CuScCr2Se6 (R3, No. 146)
functional: HSE06
largest spin moment on one atom: 3.089 μB

KCuH3 (I4/mcm, No. 140), +3% biaxial strain in the (001) plane
functional: PBE
calculated band gap: 0.0 eV

chalcopyrite copper gallium diselenide (I-42d, No. 122), +0.5% uniaxial strain along [001]
functional: PBEsol+D3(BJ)
volume: 22 Å³ per atom
experimental value: unstrained CuGaSe2 (I-42d): volume 21.76 Å³/atom (293 K, diffraction)

Tl6WO6 (R-3)
functional: PBE
energy of formation: -1.1 eV per atom

Na3As (Fm-3m)
functional: PBEsol
remark: without LO-TO splitting
top optical phonon: 180 cm⁻¹

ReRu2Si (Fm-3m, No. 225)
functional: PET-OMat-S (machine-learned potential)
remark: without LO-TO splitting
top optical phonon: 201 cm⁻¹

SrBaRhO4 (I4mm, No. 107), +2.4% biaxial strain in the (001) plane
functional: PET-OMat-S (machine-learned potential)
energy relative to the unstrained cell: 9.978 meV/atom
mean in-plane stress, positive in tension: 4.183 GPa

CaPbSn2O6 (Amm2, No. 38)
functional: PBEsol
mean electron mass: 0.53 electron masses

zinc-blende SiGe (F-43m), +3.6% shear strain between [110] and [001]
functional: GW (G₀W₀@PBE)
calculated smallest direct gap: 2.208 eV

ordered Ga0.5Al0.5As0.5Sb0.5 (P3m1, No. 156), +1% biaxial strain in the (0001) plane
functional: optB88-vdW
energy relative to the unstrained cell: 2.182 meV/atom
mean in-plane stress, positive in tension: 1.257 GPa

ordered TiSi0.625Ge0.375 (P2/m, No. 10)
functional: PET-MAD-S 1.6 (machine-learned potential)
energy of formation: -0.5 eV per atom

hcp cobalt (P6_3/mmc, No. 194), +2% uniaxial strain along [0001]
functional: PBEsol
net moment: 1.6 μB per atom
experimental value: unstrained Co (P63/mmc): saturation moment per atom 1.716 μB